Simulation summary

compound; space group; system; theory; remark; mean atomic volume [A^3/atom]; experimental value
AcKSe₂ (actinium potassium selenide); R3̄m, No. 166; -3% equibiaxial strain in (0001); r²SCAN+D3(BJ); -; 32.8; -
Sc₃FeO (scandium iron oxide); Pm3̄m, No. 221; -; r²SCAN+rVV10; -; 16.3; -
Bi₂O₈SbV; I4̄, No. 82; -; AM05+U; -; 13.2; -
Ba₂Sc₂O₅ (barium scandium oxide); P4/mmm, No. 123; -; r2SCAN; -; 15.7; -
Heusler Co₂FeGa; -; +1.6% equibiaxial strain in (001); mBEEF; -; 11.5; unstrained Co2FeGa (Fm-3m): volume = 11.80 Å³/atom (diffraction)
Y₃AlN (yttrium aluminum nitride); Pm3̄m, No. 221; +1.6% equibiaxial strain in (111); BLYP; -; 23.2; -
Sr₂SnPbSi (strontium tin lead silicide); Pm, No. 6; -; r²SCAN+SOC; -; 31.1; -
cubic BaMoO₃; -; -3% uniaxial strain parallel to [111]; PET-OMAD-S (machine-learned potential); -; 12.8; -
Sr₃InO (strontium indium oxide); Pm3̄m, No. 221; +2% equibiaxial strain in (001); rev-vdW-DF2; -; 28.4; -
Ti-Ag compound TiAg₃; P6₃/mmc, No. 194; -; HSE03; doubtful; 17.8; -
rhombohedral KNbO₃; R3m, No. 160; -; vdW-DF; -; 13.9; KNbO3 (P4mm): volume = 12.98 Å³/atom (diffraction)
WP (tungsten phosphide); I4₁md, No. 109; -; r2SCAN; -; 14.5; WP (Pnma): volume = 14.39 Å³/atom (diffraction)
Hf-Nb-Ni compound Hf₃NbNi₂; Fmm2, No. 42; -; OFR2; -; 16.7; -
CaCdCu4O6; Pmm2; -; HISS; -; 11.9; -
MoP (molybdenum phosphide); Cmcm, No. 63; -; HSE06; -; 13.7; MoP (P-6m2): volume = 14.35 Å³/atom (diffraction)
FeMn₄Ge₃ (iron manganese germanide); P4/mmm, No. 123; -; HSEsol; doubtful; 15.6; -